Relaxed structures from a DFT study of interstitial Fe in Si (Fd-3m)

They can include metastable forms and reference structures, such as a clean host or a free molecule. Learned potentials proposed many of the starting structures, and made any amorphous part.

A periodic cell (FeSi54, charge +4, net moment 4 μB), relaxed in HSE06:
55
Lattice="8.1665 -8.1665 0 8.1665 0 8.1665 0 -8.1665 8.1665" pbc="T T T"
Si 1.989 -0.732 2.018
Si 7.478 -6.124 2.051
Si 4.765 -3.412 2.05
Si 8.842 -10.213 3.427
Si 6.119 -7.478 3.386
Si 3.41 -4.769 3.386
Si 7.477 -8.834 4.771
Si 4.765 -6.124 4.779
Si 10.175 -6.113 4.772
Si 2.055 -3.412 4.771
Si 7.483 -3.407 4.775
Si 4.775 -0.714 4.771
Si 8.854 -12.918 6.126
Si 6.138 -10.2 6.126
Si 11.559 -10.212 6.127
Si 3.404 -7.486 6.105
Si 8.843 -7.496 6.127
Si 6.123 -4.764 6.106
Si 7.491 -11.565 7.497
Si 10.203 -8.852 7.499
Si 4.759 -8.843 7.491
Si 2.047 -6.129 7.49
Si 7.481 -6.12 7.49
Si 12.931 -6.125 7.495
Si 4.769 -3.406 7.491
Si 10.146 -3.351 7.557
Si 7.54 -0.742 7.558
Si 8.851 -15.627 8.842
Si 6.136 -12.919 8.83
Si 11.554 -12.915 8.822
Si 3.426 -10.205 8.843
Si 8.846 -10.209 8.831
Si 14.266 -10.217 8.849
Si 6.14 -7.502 8.822
Si 11.558 -7.497 8.829
Si 8.838 -4.792 8.848
Si 10.203 -11.563 10.209
Si 7.492 -8.853 10.21
Si 12.931 -8.835 10.218
Si 4.763 -6.126 10.171
Si 10.22 -6.125 10.218
Si 7.524 -3.368 10.194
Si 11.534 -15.689 11.495
Si 8.838 -12.911 11.54
Si 14.316 -12.905 11.521
Si 6.144 -10.218 11.54
Si 11.55 -10.196 11.537
Si 8.858 -7.506 11.537
Si 12.918 -11.525 12.939
Si 10.212 -8.843 12.942
Si 7.528 -6.138 12.94
Fe 12.911 -14.311 12.986
Si 14.379 -15.726 14.327
Si 11.499 -12.841 14.326
Si 8.846 -10.209 14.259

A periodic cell (FeSi54, charge +3, net moment 3 μB), relaxed in HSE06 with forces of up to 0.12 eV/Å left:
55
Lattice="8.1665 -8.1665 0 8.1665 0 8.1665 0 -8.1665 8.1665" pbc="T T T"
Si 7.479 -6.13 2.048
Si 4.759 -3.409 2.048
Si 1.992 -0.728 2.017
Si 8.841 -10.215 3.43
Si 6.121 -7.481 3.397
Si 3.408 -4.767 3.396
Si 7.478 -8.838 4.761
Si 4.764 -6.125 4.761
Si 10.179 -6.114 4.772
Si 2.052 -3.41 4.762
Si 7.479 -3.41 4.766
Si 4.774 -0.71 4.771
Si 8.854 -12.914 6.135
Si 6.141 -10.201 6.135
Si 11.555 -10.21 6.134
Si 3.408 -7.482 6.109
Si 8.845 -7.501 6.134
Si 6.12 -4.769 6.108
Si 7.495 -11.561 7.492
Si 10.199 -8.856 7.495
Si 4.759 -8.84 7.476
Si 2.051 -6.13 7.475
Si 7.479 -6.119 7.474
Si 12.93 -6.126 7.512
Si 4.77 -3.41 7.474
Si 10.145 -3.348 7.559
Si 7.542 -0.745 7.56
Si 8.855 -15.623 8.845
Si 6.14 -12.915 8.841
Si 11.554 -12.915 8.825
Si 3.432 -10.2 8.845
Si 8.846 -10.209 8.849
Si 6.141 -7.502 8.825
Si 11.554 -7.502 8.841
Si 14.261 -10.222 8.852
Si 8.833 -4.795 8.851
Si 10.208 -11.566 10.201
Si 7.489 -8.848 10.2
Si 12.935 -8.839 10.215
Si 4.763 -6.127 10.154
Si 10.217 -6.12 10.215
Si 7.517 -3.374 10.193
Si 11.543 -15.68 11.493
Si 8.842 -12.915 11.543
Si 14.305 -12.916 11.529
Si 6.141 -10.213 11.543
Si 11.552 -10.198 11.543
Si 8.857 -7.503 11.542
Si 12.918 -11.526 12.937
Si 10.216 -8.839 12.932
Si 7.529 -6.138 12.938
Fe 12.911 -14.311 13.006
Si 14.375 -15.718 14.33
Si 11.507 -12.845 14.329
Si 8.847 -10.209 14.25

A periodic cell (FeSi54, charge +1, net moment 3 μB), relaxed in DD-RSH-CAM:
55
Lattice="8.1665 -8.1665 0 8.1665 0 8.1665 0 -8.1665 8.1665" pbc="T T T"
Si 7.476 -6.118 2.036
Si 4.77 -3.413 2.036
Si 2.014 -0.706 2.025
Si 8.847 -10.209 3.431
Si 6.121 -7.483 3.401
Si 3.406 -4.768 3.401
Si 7.477 -8.84 4.757
Si 4.764 -6.125 4.755
Si 10.174 -6.105 4.766
Si 2.05 -3.411 4.758
Si 7.486 -3.402 4.761
Si 4.782 -0.716 4.765
Si 8.85 -12.923 6.132
Si 6.132 -10.207 6.132
Si 11.559 -10.212 6.133
Si 3.404 -7.485 6.12
Si 8.843 -7.496 6.132
Si 6.124 -4.766 6.12
Si 7.489 -11.567 7.478
Si 10.204 -8.851 7.479
Si 4.764 -8.843 7.472
Si 2.046 -6.125 7.471
Si 7.481 -6.126 7.472
Si 12.928 -6.126 7.463
Si 4.764 -3.408 7.471
Si 10.162 -3.356 7.555
Si 7.531 -0.726 7.554
Si 6.127 -12.928 8.831
Si 11.558 -12.92 8.837
Si 8.847 -10.21 8.844
Si 6.135 -7.498 8.838
Si 11.565 -7.491 8.833
Si 8.858 -15.626 8.863
Si 3.429 -10.196 8.864
Si 14.264 -10.22 8.862
Si 8.835 -4.791 8.862
Si 10.205 -11.567 10.194
Si 7.489 -8.851 10.193
Si 12.924 -8.839 10.204
Si 4.764 -6.125 10.156
Si 10.217 -6.132 10.203
Si 7.513 -3.376 10.188
Si 11.546 -15.677 11.54
Si 14.316 -12.909 11.538
Si 8.84 -12.915 11.557
Si 6.14 -10.215 11.556
Si 11.553 -10.204 11.557
Si 8.853 -7.504 11.557
Si 12.912 -11.538 12.931
Si 10.209 -8.848 12.928
Si 7.52 -6.145 12.932
Fe 12.933 -14.289 12.967
Si 14.373 -15.738 14.334
Si 11.484 -12.846 14.336
Si 8.846 -10.208 14.29

A periodic cell (FeSi54, net moment 2 μB), relaxed in DD-RSH-CAM:
55
Lattice="8.1665 -8.1665 0 8.1665 0 8.1665 0 -8.1665 8.1665" pbc="T T T"
Si 7.482 -6.123 2.041
Si 4.766 -3.4 2.038
Si 2.001 -0.699 2.012
Si 8.846 -10.208 3.425
Si 6.126 -7.49 3.407
Si 3.403 -4.765 3.404
Si 7.483 -8.847 4.768
Si 4.767 -6.128 4.757
Si 10.199 -6.117 4.757
Si 2.045 -3.406 4.761
Si 7.493 -3.409 4.75
Si 4.769 -0.713 4.752
Si 8.85 -12.927 6.137
Si 6.123 -10.221 6.133
Si 11.565 -10.212 6.137
Si 3.403 -7.49 6.124
Si 8.855 -7.488 6.136
Si 6.128 -4.764 6.125
Si 7.485 -11.569 7.485
Si 4.767 -8.85 7.475
Si 10.208 -8.847 7.485
Si 2.046 -6.128 7.475
Si 7.487 -6.13 7.475
Si 12.933 -6.127 7.512
Si 4.765 -3.406 7.475
Si 10.157 -3.351 7.525
Si 7.505 -0.7 7.493
Si 8.838 -15.636 8.845
Si 11.563 -12.926 8.844
Si 8.85 -10.213 8.85
Si 14.275 -10.201 8.846
Si 6.133 -7.496 8.845
Si 6.128 -12.923 8.855
Si 3.414 -10.198 8.859
Si 11.56 -7.49 8.856
Si 8.838 -4.779 8.857
Si 10.207 -11.569 10.196
Si 7.491 -8.852 10.2
Si 12.925 -8.846 10.207
Si 4.77 -6.131 10.16
Si 10.206 -6.128 10.204
Si 7.507 -3.361 10.175
Si 11.547 -15.698 11.525
Si 14.345 -12.914 11.518
Si 8.856 -12.93 11.567
Si 6.138 -10.214 11.571
Si 11.568 -10.222 11.57
Si 8.852 -7.501 11.571
Fe 12.917 -14.269 12.914
Si 12.922 -11.568 12.924
Si 10.216 -8.855 12.918
Si 7.522 -6.13 12.918
Si 14.314 -15.674 14.342
Si 8.844 -10.207 14.281
Si 11.502 -12.869 14.386

A periodic cell (FeSi54, charge -1, net moment 1 μB), relaxed in DD-RSH-CAM with forces of up to 0.13 eV/Å left:
55
Lattice="8.1665 -8.1665 0 8.1665 0 8.1665 0 -8.1665 8.1665" pbc="T T T"
Si 7.494 -6.117 2.013
Si 4.774 -3.388 2.036
Si 2.057 -0.66 2.022
Si 8.857 -10.192 3.39
Si 6.133 -7.469 3.396
Si 3.414 -4.755 3.402
Si 7.494 -8.846 4.729
Si 4.774 -6.112 4.748
Si 2.049 -3.386 4.746
Si 4.773 -0.661 4.748
Si 10.161 -6.128 4.813
Si 7.49 -3.385 4.752
Si 8.86 -12.922 6.117
Si 6.17 -10.181 6.147
Si 11.58 -10.197 6.118
Si 3.413 -7.469 6.124
Si 8.833 -7.522 6.141
Si 6.136 -4.758 6.123
Si 7.499 -11.567 7.47
Si 4.765 -8.854 7.457
Si 10.234 -8.847 7.472
Si 2.054 -6.115 7.464
Si 7.501 -6.106 7.462
Si 12.951 -6.12 7.476
Si 4.782 -3.388 7.468
Si 10.216 -3.378 7.476
Si 7.496 -0.661 7.471
Si 8.86 -15.635 8.836
Si 6.133 -12.918 8.845
Si 11.583 -12.922 8.817
Si 8.828 -10.173 8.822
Si 14.306 -10.198 8.837
Si 6.18 -7.539 8.795
Si 11.576 -7.469 8.843
Si 8.859 -4.754 8.839
Si 3.414 -10.195 8.854
Si 10.192 -11.535 10.148
Si 4.844 -6.167 10.105
Si 7.503 -8.843 10.207
Si 12.947 -8.832 10.186
Si 10.218 -6.113 10.198
Si 7.499 -3.388 10.184
Si 11.588 -15.644 11.564
Si 8.825 -12.914 11.569
Fe 11.602 -12.944 11.6
Si 14.32 -12.925 11.558
Si 6.127 -10.19 11.569
Si 11.573 -10.17 11.564
Si 8.854 -7.468 11.569
Si 12.975 -11.508 12.943
Si 10.214 -8.826 12.921
Si 7.495 -6.117 12.914
Si 14.304 -15.641 14.286
Si 11.578 -12.906 14.321
Si 8.855 -10.194 14.284

A periodic cell (FeSi54, charge +4), relaxed in DD-RSH-CAM:
55
Lattice="8.1665 -8.1665 0 8.1665 0 8.1665 0 -8.1665 8.1665" pbc="T T T"
Si 1.996 -0.728 2.009
Si 7.476 -6.124 2.051
Si 4.767 -3.41 2.054
Si 8.848 -10.208 3.426
Si 6.12 -7.484 3.384
Si 3.409 -4.767 3.388
Si 7.473 -8.84 4.773
Si 4.766 -6.127 4.774
Si 10.175 -6.131 4.774
Si 2.052 -3.412 4.773
Si 7.479 -3.406 4.771
Si 4.763 -0.705 4.781
Si 8.857 -12.918 6.13
Si 6.136 -10.207 6.131
Si 11.555 -10.215 6.131
Si 3.408 -7.485 6.108
Si 8.832 -7.502 6.133
Si 6.122 -4.767 6.107
Si 7.495 -11.567 7.498
Si 10.199 -8.85 7.498
Si 4.761 -8.842 7.495
Si 2.056 -6.124 7.491
Si 7.468 -6.127 7.496
Si 12.928 -6.127 7.5
Si 4.766 -3.409 7.491
Si 10.156 -3.36 7.545
Si 7.537 -0.718 7.54
Si 8.854 -15.623 8.839
Si 6.133 -12.918 8.826
Si 11.558 -12.915 8.837
Si 3.424 -10.21 8.838
Si 8.845 -10.207 8.833
Si 14.267 -10.206 8.833
Si 6.133 -7.503 8.845
Si 11.557 -7.5 8.83
Si 8.843 -4.797 8.839
Si 10.201 -11.562 10.211
Si 7.494 -8.854 10.215
Si 12.927 -8.84 10.219
Si 4.76 -6.123 10.198
Si 10.217 -6.126 10.223
Si 7.538 -3.347 10.166
Si 11.513 -15.708 11.506
Si 8.844 -12.917 11.543
Si 14.356 -12.875 11.492
Si 6.135 -10.206 11.546
Si 11.561 -10.215 11.546
Si 8.851 -7.502 11.549
Fe 12.929 -14.283 12.94
Si 12.93 -11.55 12.946
Si 10.219 -8.845 12.938
Si 7.513 -6.12 12.939
Si 14.359 -15.723 14.329
Si 11.496 -12.868 14.332
Si 8.849 -10.209 14.258

A periodic cell (FeSi54, charge -2), relaxed in DD-RSH-CAM with forces of up to 0.15 eV/Å left:
55
Lattice="8.1665 -8.1665 0 8.1665 0 8.1665 0 -8.1665 8.1665" pbc="T T T"
Si 7.495 -6.119 2.017
Si 4.771 -3.39 2.02
Si 2.059 -0.662 2.01
Si 8.862 -10.19 3.388
Si 6.138 -7.488 3.396
Si 3.414 -4.754 3.408
Si 7.507 -8.842 4.739
Si 4.779 -6.12 4.742
Si 10.183 -6.131 4.748
Si 2.05 -3.384 4.746
Si 7.482 -3.392 4.745
Si 4.76 -0.656 4.743
Si 8.863 -12.913 6.135
Si 6.162 -10.181 6.144
Si 11.579 -10.197 6.132
Si 3.417 -7.476 6.127
Si 8.851 -7.495 6.137
Si 6.131 -4.761 6.133
Si 10.226 -3.395 7.443
Si 7.507 -11.556 7.482
Si 4.778 -8.837 7.463
Si 10.222 -8.842 7.475
Si 2.06 -6.108 7.472
Si 7.501 -6.116 7.463
Si 12.931 -6.104 7.462
Si 4.767 -3.4 7.472
Si 7.49 -0.665 7.457
Si 8.856 -15.641 8.836
Si 6.135 -12.923 8.845
Si 3.413 -10.198 8.834
Si 14.299 -10.198 8.836
Si 6.165 -7.503 8.842
Si 11.583 -7.477 8.846
Si 8.861 -4.748 8.833
Si 11.587 -12.928 8.864
Si 8.846 -10.178 8.863
Si 4.809 -6.127 10.137
Si 10.209 -11.564 10.163
Si 7.501 -8.838 10.2
Si 12.938 -8.849 10.185
Si 10.216 -6.108 10.184
Si 7.499 -3.387 10.178
Si 11.577 -15.636 11.552
Fe 11.64 -12.965 11.633
Si 8.838 -12.921 11.57
Si 14.309 -12.905 11.558
Si 6.12 -10.188 11.573
Si 11.573 -10.198 11.572
Si 8.852 -7.462 11.574
Si 12.971 -11.519 12.926
Si 10.214 -8.833 12.912
Si 7.489 -6.096 12.913
Si 14.295 -15.632 14.284
Si 11.581 -12.921 14.268
Si 8.85 -10.197 14.283

A periodic cell (FeSi54, charge -2, net moment 2 μB), relaxed in DD-RSH-CAM with forces of up to 0.15 eV/Å left:
55
Lattice="8.1665 -8.1665 0 8.1665 0 8.1665 0 -8.1665 8.1665" pbc="T T T"
Si 7.495 -6.114 2.018
Si 4.773 -3.389 2.029
Si 2.06 -0.656 2.022
Si 8.857 -10.19 3.391
Si 6.132 -7.472 3.396
Si 3.413 -4.755 3.408
Si 7.492 -8.847 4.727
Si 4.778 -6.114 4.748
Si 2.048 -3.381 4.747
Si 7.488 -3.387 4.748
Si 4.771 -0.66 4.745
Si 10.152 -6.128 4.809
Si 8.862 -12.92 6.12
Si 6.167 -10.184 6.15
Si 11.58 -10.195 6.121
Si 3.413 -7.47 6.129
Si 8.834 -7.525 6.145
Si 6.136 -4.757 6.132
Si 7.501 -11.566 7.47
Si 4.766 -8.856 7.457
Si 10.233 -8.851 7.472
Si 2.058 -6.109 7.466
Si 7.499 -6.109 7.463
Si 12.945 -6.113 7.471
Si 4.778 -3.39 7.468
Si 10.22 -3.383 7.475
Si 7.496 -0.66 7.468
Si 8.862 -15.633 8.84
Si 6.136 -12.921 8.847
Si 11.58 -12.913 8.83
Si 8.819 -10.166 8.831
Si 14.306 -10.198 8.839
Si 6.189 -7.554 8.796
Si 11.578 -7.472 8.843
Si 8.853 -4.753 8.838
Si 3.409 -10.191 8.853
Si 10.194 -11.537 10.147
Si 4.852 -6.166 10.087
Si 7.499 -8.842 10.207
Si 12.944 -8.832 10.186
Si 10.219 -6.111 10.191
Si 7.498 -3.39 10.183
Si 11.595 -15.64 11.564
Fe 11.622 -12.964 11.6
Si 8.825 -12.912 11.572
Si 14.319 -12.928 11.557
Si 6.123 -10.19 11.574
Si 11.57 -10.17 11.562
Si 8.854 -7.465 11.573
Si 12.975 -11.505 12.928
Si 10.214 -8.823 12.916
Si 7.497 -6.113 12.915
Si 14.302 -15.64 14.285
Si 11.576 -12.906 14.319
Si 8.854 -10.195 14.285

A periodic cell (FeSi54, charge +3, net moment 5 μB), relaxed in DD-RSH-CAM:
55
Lattice="8.1665 -8.1665 0 8.1665 0 8.1665 0 -8.1665 8.1665" pbc="T T T"
Si 7.48 -6.124 2.049
Si 4.765 -3.409 2.049
Si 1.98 -0.741 1.996
Si 8.843 -10.212 3.435
Si 6.121 -7.481 3.397
Si 3.407 -4.767 3.396
Si 7.477 -8.836 4.765
Si 4.764 -6.124 4.766
Si 10.169 -6.126 4.768
Si 2.053 -3.412 4.766
Si 7.48 -3.408 4.766
Si 4.763 -0.72 4.767
Si 8.857 -12.915 6.138
Si 6.14 -10.198 6.138
Si 11.556 -10.215 6.137
Si 3.406 -7.484 6.112
Si 8.839 -7.5 6.138
Si 6.122 -4.766 6.112
Si 7.49 -11.565 7.495
Si 10.205 -8.85 7.495
Si 4.759 -8.841 7.482
Si 2.05 -6.129 7.482
Si 7.478 -6.121 7.481
Si 12.931 -6.126 7.516
Si 4.768 -3.409 7.481
Si 10.152 -3.356 7.541
Si 7.535 -0.736 7.542
Si 8.847 -15.627 8.844
Si 6.137 -12.918 8.847
Si 11.554 -12.915 8.829
Si 3.426 -10.209 8.844
Si 8.847 -10.208 8.842
Si 14.264 -10.213 8.849
Si 6.139 -7.502 8.829
Si 11.557 -7.499 8.848
Si 8.842 -4.793 8.849
Si 10.205 -11.565 10.207
Si 7.49 -8.851 10.207
Si 12.931 -8.839 10.216
Si 4.763 -6.126 10.157
Si 10.217 -6.125 10.217
Si 7.536 -3.354 10.169
Si 11.51 -15.713 11.479
Si 14.342 -12.879 11.502
Si 8.842 -12.916 11.552
Si 6.138 -10.214 11.552
Si 11.554 -10.2 11.55
Si 8.855 -7.503 11.551
Fe 12.916 -14.306 12.949
Si 12.931 -11.521 12.934
Si 10.214 -8.842 12.935
Si 7.533 -6.125 12.935
Si 8.846 -10.209 14.266
Si 14.375 -15.723 14.351
Si 11.501 -12.846 14.35

A periodic cell (FeSi54, charge +2, net moment 2 μB), relaxed in DD-RSH-CAM with forces of up to 0.12 eV/Å left:
55
Lattice="8.1665 -8.1665 0 8.1665 0 8.1665 0 -8.1665 8.1665" pbc="T T T"
Si 7.477 -6.12 2.042
Si 4.767 -3.412 2.041
Si 2.017 -0.703 2.038
Si 8.845 -10.209 3.423
Si 6.121 -7.483 3.392
Si 3.406 -4.769 3.393
Si 7.477 -8.84 4.761
Si 4.764 -6.126 4.759
Si 10.172 -6.097 4.776
Si 2.049 -3.411 4.759
Si 7.489 -3.4 4.771
Si 4.79 -0.722 4.771
Si 8.855 -12.923 6.125
Si 6.132 -10.204 6.127
Si 11.561 -10.218 6.126
Si 3.403 -7.485 6.11
Si 8.839 -7.496 6.126
Si 6.123 -4.766 6.108
Si 7.489 -11.569 7.48
Si 10.205 -8.852 7.48
Si 4.759 -8.842 7.477
Si 2.046 -6.13 7.478
Si 7.481 -6.12 7.476
Si 12.926 -6.123 7.467
Si 4.77 -3.409 7.478
Si 10.155 -3.348 7.572
Si 7.533 -0.728 7.57
Si 6.127 -12.927 8.825
Si 11.555 -12.917 8.829
Si 8.846 -10.21 8.832
Si 6.14 -7.501 8.827
Si 11.565 -7.493 8.825
Si 8.861 -15.628 8.859
Si 3.427 -10.191 8.86
Si 14.265 -10.223 8.859
Si 8.832 -4.791 8.857
Si 10.202 -11.564 10.196
Si 7.493 -8.854 10.196
Si 12.925 -8.839 10.21
Si 4.765 -6.126 10.157
Si 10.218 -6.13 10.208
Si 7.51 -3.38 10.2
Si 11.554 -15.671 11.539
Si 8.837 -12.911 11.547
Si 14.309 -12.917 11.538
Si 6.145 -10.221 11.545
Si 11.549 -10.201 11.548
Si 8.858 -7.507 11.545
Si 12.906 -11.536 12.94
Si 10.207 -8.849 12.937
Si 7.526 -6.152 12.939
Fe 12.93 -14.286 12.991
Si 14.38 -15.745 14.322
Si 11.473 -12.835 14.331
Si 8.845 -10.205 14.285

A periodic cell (FeSi54, charge +2, net moment 4 μB), relaxed in DD-RSH-CAM with forces of up to 0.11 eV/Å left:
55
Lattice="8.1665 -8.1665 0 8.1665 0 8.1665 0 -8.1665 8.1665" pbc="T T T"
Si 7.481 -6.127 2.041
Si 4.761 -3.407 2.042
Si 1.986 -0.735 1.995
Si 8.844 -10.21 3.439
Si 6.123 -7.485 3.404
Si 3.405 -4.767 3.405
Si 7.477 -8.839 4.757
Si 4.764 -6.126 4.751
Si 10.167 -6.126 4.764
Si 2.05 -3.41 4.755
Si 7.479 -3.409 4.76
Si 4.763 -0.72 4.763
Si 8.855 -12.915 6.145
Si 6.141 -10.202 6.146
Si 11.553 -10.215 6.146
Si 3.406 -7.482 6.118
Si 8.84 -7.503 6.147
Si 6.12 -4.768 6.117
Si 7.492 -11.565 7.488
Si 10.2 -8.856 7.49
Si 4.761 -8.838 7.469
Si 2.05 -6.128 7.47
Si 7.476 -6.121 7.469
Si 12.929 -6.126 7.521
Si 4.768 -3.411 7.47
Si 10.153 -3.351 7.539
Si 7.539 -0.736 7.538
Si 11.555 -12.916 8.837
Si 3.43 -10.203 8.85
Si 6.14 -7.502 8.837
Si 8.851 -15.625 8.851
Si 6.138 -12.916 8.857
Si 8.844 -10.211 8.858
Si 14.262 -10.213 8.852
Si 11.552 -7.503 8.855
Si 8.842 -4.795 8.852
Si 4.764 -6.126 10.146
Si 10.206 -11.569 10.2
Si 7.487 -8.849 10.2
Si 12.932 -8.841 10.208
Si 10.215 -6.123 10.209
Si 7.537 -3.353 10.161
Si 11.518 -15.704 11.491
Si 14.34 -12.882 11.5
Si 8.84 -12.918 11.559
Si 6.137 -10.214 11.559
Si 11.555 -10.203 11.557
Si 8.853 -7.5 11.557
Si 12.93 -11.525 12.929
Si 10.215 -8.84 12.924
Si 7.53 -6.126 12.929
Fe 12.928 -14.292 12.965
Si 8.848 -10.208 14.267
Si 14.368 -15.725 14.355
Si 11.498 -12.853 14.355

A periodic cell (FeSi54, charge +4, net moment 4 μB), relaxed in DD-RSH-CAM with forces of up to 0.11 eV/Å left:
55
Lattice="8.1665 -8.1665 0 8.1665 0 8.1665 0 -8.1665 8.1665" pbc="T T T"
Si 1.983 -0.738 2.007
Si 7.476 -6.121 2.055
Si 4.767 -3.413 2.055
Si 8.843 -10.212 3.431
Si 6.121 -7.48 3.389
Si 3.408 -4.768 3.389
Si 7.476 -8.835 4.774
Si 4.765 -6.124 4.774
Si 10.169 -6.122 4.775
Si 2.054 -3.413 4.774
Si 7.48 -3.408 4.77
Si 4.767 -0.721 4.775
Si 8.857 -12.918 6.128
Si 6.138 -10.199 6.129
Si 11.557 -10.215 6.129
Si 3.405 -7.484 6.104
Si 8.84 -7.498 6.128
Si 6.122 -4.766 6.104
Si 7.49 -11.567 7.497
Si 4.76 -8.84 7.489
Si 10.206 -8.849 7.498
Si 2.05 -6.128 7.489
Si 7.478 -6.123 7.488
Si 12.93 -6.126 7.516
Si 4.767 -3.41 7.488
Si 10.149 -3.352 7.555
Si 7.539 -0.739 7.555
Si 8.849 -15.624 8.842
Si 6.135 -12.92 8.834
Si 11.553 -12.914 8.823
Si 3.429 -10.207 8.842
Si 8.847 -10.208 8.829
Si 14.261 -10.215 8.847
Si 6.14 -7.503 8.824
Si 11.558 -7.497 8.835
Si 8.841 -4.796 8.846
Si 10.203 -11.563 10.211
Si 7.492 -8.853 10.211
Si 12.929 -8.835 10.223
Si 4.763 -6.125 10.162
Si 10.22 -6.127 10.223
Si 7.534 -3.357 10.18
Si 11.515 -15.708 11.475
Si 8.842 -12.916 11.544
Si 14.337 -12.883 11.497
Si 6.138 -10.213 11.543
Si 11.554 -10.2 11.541
Si 8.855 -7.502 11.542
Si 12.927 -11.521 12.941
Si 10.214 -8.842 12.939
Si 7.533 -6.13 12.942
Fe 12.917 -14.305 12.962
Si 14.383 -15.732 14.345
Si 11.492 -12.838 14.344
Si 8.846 -10.21 14.26

A periodic cell (FeSi54, charge +3, net moment 3 μB), relaxed in DD-RSH-CAM with forces of up to 0.10 eV/Å left:
55
Lattice="8.1665 -8.1665 0 8.1665 0 8.1665 0 -8.1665 8.1665" pbc="T T T"
Si 7.478 -6.124 2.049
Si 4.764 -3.41 2.049
Si 1.985 -0.736 2.004
Si 8.842 -10.213 3.435
Si 6.122 -7.482 3.397
Si 3.407 -4.767 3.398
Si 7.476 -8.837 4.765
Si 4.764 -6.125 4.76
Si 10.169 -6.123 4.771
Si 2.053 -3.412 4.764
Si 7.48 -3.409 4.762
Si 4.766 -0.719 4.771
Si 8.856 -12.915 6.137
Si 6.141 -10.2 6.137
Si 11.554 -10.214 6.136
Si 3.406 -7.483 6.11
Si 8.841 -7.502 6.136
Si 6.122 -4.767 6.109
Si 7.492 -11.564 7.493
Si 10.203 -8.852 7.494
Si 4.761 -8.838 7.477
Si 2.052 -6.127 7.477
Si 7.476 -6.123 7.475
Si 12.93 -6.126 7.519
Si 4.766 -3.412 7.475
Si 10.15 -3.351 7.553
Si 7.539 -0.74 7.553
Si 8.852 -15.623 8.845
Si 6.138 -12.917 8.843
Si 11.553 -12.915 8.83
Si 3.432 -10.203 8.846
Si 8.847 -10.209 8.844
Si 14.259 -10.219 8.85
Si 6.14 -7.503 8.83
Si 11.555 -7.5 8.845
Si 8.838 -4.797 8.849
Si 10.205 -11.565 10.203
Si 7.491 -8.85 10.204
Si 12.931 -8.838 10.216
Si 4.763 -6.126 10.151
Si 10.218 -6.125 10.216
Si 7.531 -3.36 10.176
Si 11.519 -15.703 11.478
Si 8.844 -12.918 11.549
Si 14.333 -12.888 11.503
Si 6.137 -10.211 11.549
Si 11.555 -10.203 11.548
Si 8.853 -7.5 11.549
Si 12.928 -11.522 12.936
Si 10.215 -8.841 12.93
Si 7.533 -6.127 12.937
Fe 12.916 -14.306 12.977
Si 14.382 -15.729 14.348
Si 11.494 -12.839 14.347
Si 8.846 -10.209 14.263
